[GLLB-SC] ScBiSe3 in #11: average electron effective mass = 0.72 m₀
[DFT-r2SCAN] ordered WSi0.75Ge1.25 in #44, pressure: 10 GPa: average volume per atom = 14 Å³ per atom
[SCAN+rVV10] Cr2FeAl in #47, +2.4% biaxial strain parallel to (001) (remark: doubtful): magnetization M = 0.4 μ_B/atom
[rVV10] AsSI in #11 (remark: without LO-TO splitting): ω_max(Γ) = 302 cm-1
[DFT-r2SCAN] WRuPtNi in #119: average volume per atom = 14 Å³ per atom
[MACE-MPA-0 (machine-learned potential)] CaZrIr2 in P4/mmm, -1.5% biaxial strain in the (001) plane: strain energy = 4.881 meV/atom, average in-plane stress (tensile positive) = -2.716 GPa
[DFT-HSE06] Ba2Cd2Au4ZnAg in #21 (remark: doubtful): electronic density of states near the Fermi level (within about 0.2 eV) = 0.340 states/eV per atom
[DFT-r2SCAN] AlP in #136, +1.5% biaxial strain parallel to (100): strain energy = 4.138 meV/atom, average in-plane stress (tensile positive) = 2.105 GPa
[rMS-RPBEl] TaV2 Laves phase in #227: average volume per atom = 15 Å³ per atom [measured: volume 15.29 Å³/atom (diffraction)]
[r²SCAN+D3(BJ)+SOC] In2Ga2S3Se in #160, +2% biaxial strain parallel to (0001): strain energy = 6.566 meV/atom, average in-plane stress (tensile positive) = 2.064 GPa
[rVV10] YHBrI in P63mc, at 2 GPa: lowest zone-center optical phonon frequency (negative if imaginary) = 26.27 cm-1
[PET-OMat-S (machine-learned potential)] Cu3PSe4 in #215: average volume per atom = 21 Å³ per atom [measured: Cu3PSe4 (Pmn21): volume 20.45 Å³/atom (diffraction)]
[PET-MAD-S 1.6 (machine-learned potential)] Ir5Pt in #65, -1% biaxial strain parallel to (001) (remark: without LO-TO splitting): ω_max(Γ) = 196 cm-1
[DFT-PBEsol] YRu2B2 in #139: bulk elastic modulus = 76 GPa
[DFT-r2SCAN] Al3P2Sb in #119: lowest zone-center optical phonon frequency (negative if imaginary) = 90.62 cm-1, Tr(κL)/3 at room temperature = 35.05 W/m-K, lattice thermal conductivity κ⊥ (normal to c) at room temperature = 41.09 W/m-K, average lattice thermal conductivity of the isotopically pure crystal at room temperature = 35.61 W/m-K
[DFT-r2SCAN] WZ GaAs, ε_biax = +3% in the (11-20) plane, all other strains zero: lowest zone-center optical phonon frequency (negative if imaginary) = 64.30 cm-1